DFT results

With r2SCAN+SOC, we obtain for Ag1 La1 Pd2 Pt2 in Imm2, no. 44 an electronic DOS in a window of about ±0.4 eV centered on the Fermi energy of 0.622 states/eV per atom.
With DSH, we obtain for TaRuAs in F-43m a calculated smallest valence-to-conduction band gap at the same k-point of 1.645 eV.
Calculations on K1 S1 Sc1 Se1 in P3m1, no. 156 with mBEEF yield a formation energy of -1.78 eV per atom.
Calculations on In3 Na1 P2 Te2 in P-4m2, no. 115 with r²SCAN (remark: without LO-TO splitting) yield a highest phonon wavenumber at q = 0 (without LO–TO splitting) of 309 cm-1.
Calculations on O12 W1 Y6 in R-3, no. 148 (-1.2% uniaxial strain parallel to [0001]) with r²SCAN yield an atomic volume of 13.4 Å^3/atom. Measurements on unstrained O12 W1 Y6 (R-3) find a volume of 13.45 Å³/atom (diffraction).
Calculations on C6 Si5 W1 in C222, no. 21 with GGA-PBEsol yield a lowest zone-center optical phonon frequency (negative if imaginary) of 151.8 cm-1.
Calculations on C1 N3 Nb4 in Fmm2, no. 42 with RPA@r2SCAN yield a formation energy of -1.00 eV per atom.
With r²SCAN, we obtain for Al2 Ga1 In3 P6 in C2/m, no. 12 an electronic DOS in a window of about ±0.4 eV centered on the Fermi energy of 0.428 states/eV per atom, a maximum zone-centre phonon frequency ω_max of the modelled cell of 286.0 cm-1 and an alloy formation enthalpy from the R-3m parent compounds InAlP2 and InGaP2 of 1.087 meV atom⁻¹.
Calculations on Cd2 O6 P1 Y1 in R-3, no. 148 with GGA-PBEsol yield a transverse elastic wave velocity in the polycrystal of 3.510 km/s and an elastic-constant Debye temperature TD of 523.7 K.
Calculations on AlBNAs in R3m with PBEsol on HSE06 bands + SOC yield a direction-averaged μe at room temperature of 417.6 cm2/V·s, a μe in the basal plane at room temperature of 393.4 cm2/V·s, a mobility of electrons parallel to the c axis at room temperature of 466.1 cm2/V·s, a mean μe in the strained plane at room temperature of 429.7 cm2/V·s and an electron mobility μ⊥ (perpendicular to the strained plane, T = 300 K) of 393.4 cm2/V·s.
Calculations on Fe3Ni3SbAs2 in P-62m with PBEsol+SOC (remark: not the ground state; doubtful: it includes the strain energy of another functional's geometry) yield an alloy formation enthalpy from the P-62m parent compounds FeNiAs and FeNiSb of 20.27 meV atom⁻¹.
With GGA-PBEsol, we obtain for Pb4 S1 Se3 in P4/mmm, no. 123 an atomic volume of 27.7 Å^3/atom.
With GW (G0W0@HSE06), we obtain for BaAl2SiSe6 in P1 a calculated smallest valence-to-conduction band gap at the same k-point of 4.097 eV.
With r²SCAN, we obtain for Ge1 O4 Zr1 in I41/a, no. 88 a lowest zone-center optical phonon frequency (negative if imaginary) of 169.3 cm-1, an average lattice thermal conductivity at room temperature of 13.30 W m⁻¹ K⁻¹, a lattice thermal conductivity perpendicular to the c axis at room temperature of 15.23 W m⁻¹ K⁻¹, a lattice contribution to the c-axis thermal conductivity at room temperature of 9.435 W m⁻¹ K⁻¹ and a mean phonon thermal conductivity κph at room temperature, excluding phonon-isotope scattering of 13.60 W m⁻¹ K⁻¹.
With HSE, we obtain for Hg1 Te3 Zn2 in P3m1, no. 156 a formation energy of -0.49 eV per atom.
Calculations on SrCaAu2 in Fm-3m with optPBE-vdW yield an atomic volume of 26.4 Å^3/atom.